| Crystal | Symmetry | measured | Functional | Volume [Å^3/atom] |
|---|---|---|---|---|
| chalcopyrite silver gallium diselenide | I-42d, no. 122 | volume 24.42 Å³/atom (diffraction) | PET-MAD-S 1.6 (machine-learned potential) | 25 |
| PdNiSi2 | Pmc21, no. 26 | - | PET-OMat-S (machine-learned potential) | 14 |
| TiNbGe4 | F222, no. 22 | - | PET-OMAD-S (machine-learned potential) | 16 |
| TiMoC | I-4m2, no. 119 | - | r²SCAN | 13 |
| SnSi2O6 | C2, no. 5 | - | GGA-PBE | 15 |
| ordered InSb0.75As0.25 | P-43m, no. 215 | - | GGA-PBE | 35 |
| tungsten trisulphide | P4/ncc, no. 130 | - | PET-OMat-S+D3(BJ) (machine-learned potential) | 24 |
| tungsten | - | volume 15.85 Å³/atom (diffraction) | LDA | 15 |
| ordered Ba0.5Sr1.5OI2 | Cm, no. 8 | - | PBE+D3 | 32 |
| 15R-zinc(II) sulfide | R3m, no. 160 | volume 19.85 Å³/atom (15-layer polytype, diffraction) | MACE-MPA-0+D3(BJ) (machine-learned potential) | 20 |
| ordered Hg0.5Cd0.5Te | P-4m2, no. 115 | - | GGA-PBE | 36 |
| ordered RuGe0.5Si0.5 | P21, no. 4 | - | GGA-PBE | 14 |
| MnBi2Se2Te2 | R-3m, no. 166 | - | PBE+D3(BJ) | 28 |
| cesium peroxide | Immm, no. 71 | volume 26.11 Å³/atom (diffraction) | GGA-PBEsol | 25 |
| La2CoRuO6 | P21/c, no. 14 | - | GGA-PBE | 13 |
| perovskite barium tin oxide | - | volume 13.87 Å³/atom (diffraction) | WC | 14 |